Simulation summary

* MgAl₂O₄ spinel (Fd-3m), gap: HSE06, wavelength: 589, thickness: 500: r2SCAN with independent particles and HSE06's gap, at long wavelengths static refractive index in the independent-particle approximation 1.67, static birefringence Δn (IPA) 0.000 [experiment: refractive index = 1.718 (powder, at 589 nm, grain immersion)]
* PdSeO₃ (C2/m), gap: HSE06, wavelength: 589, thickness: 500: r2SCAN+rVV10 with independent particles and HSE06's gap, at long wavelengths static refractive index in the independent-particle approximation 2.16, static birefringence Δn (IPA) 0.277
* MgCd3Se4 (P-43m), gap: HSE06, wavelength: 589, thickness: 500: r2SCAN+rVV10 with independent particles and HSE06's gap, at long wavelengths static refractive index in the independent-particle approximation 2.37, static birefringence Δn (IPA) 0.000
* Cd₂Ge₂AsP₃ (C2), gap: HSE06, wavelength: 589, thickness: 500: r2SCAN with independent particles and HSE06's gap, at long wavelengths static refractive index in the independent-particle approximation 3.27, static birefringence Δn (IPA) 0.025
* CrMo₇Br₁₆Cl₈ (Cm), gap: HSE06, wavelength: 589, thickness: 500: r2SCAN+U+rVV10 with independent particles and HSE06's gap, at long wavelengths static refractive index in the independent-particle approximation 2.10, static birefringence Δn (IPA) 0.196
* MnGa₂Se₄ (I-4), gap: HSE06, wavelength: 589, thickness: 500: r2SCAN with independent particles and HSE06's gap, at long wavelengths static refractive index in the independent-particle approximation 2.51, static birefringence Δn (IPA) 0.010
* Mg₂Si₂As₃P (C2), gap: HSE06, wavelength: 589, thickness: 500: r2SCAN with independent particles and HSE06's gap, at long wavelengths static refractive index in the independent-particle approximation 2.89, static birefringence Δn (IPA) 0.032
* BaSb₂O₆ (P-31m), gap: HSE06, wavelength: 589, thickness: 500: r2SCAN with independent particles and HSE06's gap, at long wavelengths static refractive index in the independent-particle approximation 1.78, static birefringence Δn (IPA) 0.029
* Mg₇CdZn₈Si₁₆As₃₂ (I-4), gap: own, wavelength: 589, thickness: 500: r2SCAN with independent particles and r2SCANh's gap, at long wavelengths static refractive index in the independent-particle approximation 3.07, static birefringence Δn (IPA) 0.019
* CsGaS₂-mC16 (C2/c), gap: HSE06, wavelength: 589, thickness: 500: r2SCAN with independent particles and HSE06's gap, at long wavelengths static refractive index in the independent-particle approximation 1.96, static birefringence Δn (IPA) 0.110
* Ag4HgGe2S7 (Cc), gap: HSE06, wavelength: 589, thickness: 500: r2SCAN with independent particles and HSE06's gap, at long wavelengths static refractive index in the independent-particle approximation 2.56, static birefringence Δn (IPA) 0.074
* InNbO₃ (R-3), gap: HSE06, wavelength: 589, thickness: 500: r2SCAN with independent particles and HSE06's gap, at long wavelengths static refractive index in the independent-particle approximation 2.37, static birefringence Δn (IPA) 0.126
* Cu₂GaAlTe₄ (I-4), gap: HSE06, wavelength: 589, thickness: 500: r2SCAN+rVV10 with independent particles and HSE06's gap, at long wavelengths static refractive index in the independent-particle approximation 3.00, static birefringence Δn (IPA) 0.010
* Sr3Al2P4 (C2/c), gap: HSE06, wavelength: 589, thickness: 500: r2SCAN with independent particles and HSE06's gap, at long wavelengths static refractive index in the independent-particle approximation 2.71, static birefringence Δn (IPA) 0.107
* hexagonal CsMnF3 (P63/mmc), gap: HSE06, wavelength: 589, thickness: 500: r2SCAN+U with independent particles and HSE06's gap, at long wavelengths static refractive index in the independent-particle approximation 1.56, static birefringence Δn (IPA) 0.002 [experiment: refractive index = 1.527 (powder, at 589 nm, in the basal plane, grain immersion)]
* Sr₃GaN₃ (P6₃/m), gap: HSE06, wavelength: 589, thickness: 500: r2SCAN with independent particles and HSE06's gap, at long wavelengths static refractive index in the independent-particle approximation 2.41, static birefringence Δn (IPA) 0.425
* monoclinic wolframite ScNbO₄, gap: G0W0, wavelength: 589, thickness: 500: r2SCAN with independent particles and G0W0's gap, at long wavelengths static refractive index in the independent-particle approximation 2.12, static birefringence Δn (IPA) 0.102
* witherite (BaCO₃), gap: HSE06, wavelength: 589, thickness: 500: r2SCAN with independent particles and HSE06's gap, at long wavelengths static refractive index in the independent-particle approximation 1.65, static birefringence Δn (IPA) 0.145 [experiment: refractive index = 1.6 (pigment), size of the birefringence = 0.148 (witherite, single crystal, at 589 nm)]
* byströmite (MgSb₂O₆), gap: HSE06, wavelength: 589, thickness: 500: r2SCAN with independent particles and HSE06's gap, at long wavelengths static refractive index in the independent-particle approximation 1.88, static birefringence Δn (IPA) 0.079 [experiment: refractive index = 1.885 (bystromite, at 589 nm)]
* TiSn₂O₆ (P4₂/mnm), gap: HSE06, wavelength: 589, thickness: 500: r2SCAN with independent particles and HSE06's gap, at long wavelengths static refractive index in the independent-particle approximation 2.08, static birefringence Δn (IPA) 0.118
* calcite-type AlBO₃, gap: HSE06, wavelength: 193, thickness: 500: r2SCAN with independent particles and HSE06's gap, at long wavelengths static refractive index in the independent-particle approximation 1.71, static birefringence Δn (IPA) 0.067
* ilmenite-type LiNbO₃, gap: HSE06, wavelength: 589, thickness: 500: r2SCAN with independent particles and HSE06's gap, at long wavelengths static refractive index in the independent-particle approximation 2.06, static birefringence Δn (IPA) 0.239 [experiment: LiNbO3 (R3c): refractive index = 2.2 (at 1060 nm, 298 K), size of the birefringence = 0.086 (single crystal, at 633 nm)]
* monoclinic ZrO₂, gap: HSE06, wavelength: 589, thickness: 500: r2SCAN with independent particles and HSE06's gap, at long wavelengths static refractive index in the independent-particle approximation 2.12, static birefringence Δn (IPA) 0.081 [experiment: refractive index = 2.2 (baddeleyite, at 589 nm), size of the birefringence = 0.07 (baddeleyite, single crystal, at 589 nm)]
* Cs₂BaP₂O₇ (P2₁/c), gap: G0W0, wavelength: 589, thickness: 500: r2SCAN+rVV10 with independent particles and G0W0's gap, at long wavelengths static refractive index in the independent-particle approximation 1.58, static birefringence Δn (IPA) 0.022
* HgZn₃Te₄ (Pmn2₁), gap: HSE06, wavelength: 589, thickness: 500: r2SCAN with independent particles and HSE06's gap, at long wavelengths static refractive index in the independent-particle approximation 2.83, static birefringence Δn (IPA) 0.035
* FeAlO(PO₄) (P2₁/c), gap: HSE06, wavelength: 589, thickness: 500: r2SCAN+U with independent particles and HSE06's gap, at long wavelengths static refractive index in the independent-particle approximation 1.61, static birefringence Δn (IPA) 0.024
* Hg₃In₂Se₆ (C2), gap: HSE06, wavelength: 589, thickness: 500: r2SCAN with independent particles and HSE06's gap, at long wavelengths static refractive index in the independent-particle approximation 2.85, static birefringence Δn (IPA) 0.078
* O3-type NaCrO₂, gap: own, wavelength: 589, thickness: 500: r2SCAN+U with independent particles and r2SCAN+U's gap, at long wavelengths static refractive index in the independent-particle approximation 2.06, static birefringence Δn (IPA) 0.186
* YAlSe₃ (P2₁/c), gap: HSE06, wavelength: 589, thickness: 500: r2SCAN with independent particles and HSE06's gap, at long wavelengths static refractive index in the independent-particle approximation 2.39, static birefringence Δn (IPA) 0.010
* Cd2ZnS3 (Imm2), gap: HSE06, wavelength: 589, thickness: 500: r2SCAN with independent particles and HSE06's gap, at long wavelengths static refractive index in the independent-particle approximation 2.29, static birefringence Δn (IPA) 0.015
* Cu₂Al₂Se₃S (C2), gap: own, wavelength: 589, thickness: 500: r2SCAN with independent particles and B3LYP's gap, at long wavelengths static refractive index in the independent-particle approximation 2.40, static birefringence Δn (IPA) 0.033
* Na₂ZnNb(PO₄)₃ (Cc), gap: HSE06, wavelength: 589, thickness: 500: r2SCAN with independent particles and HSE06's gap, at long wavelengths static refractive index in the independent-particle approximation 1.73, static birefringence Δn (IPA) 0.014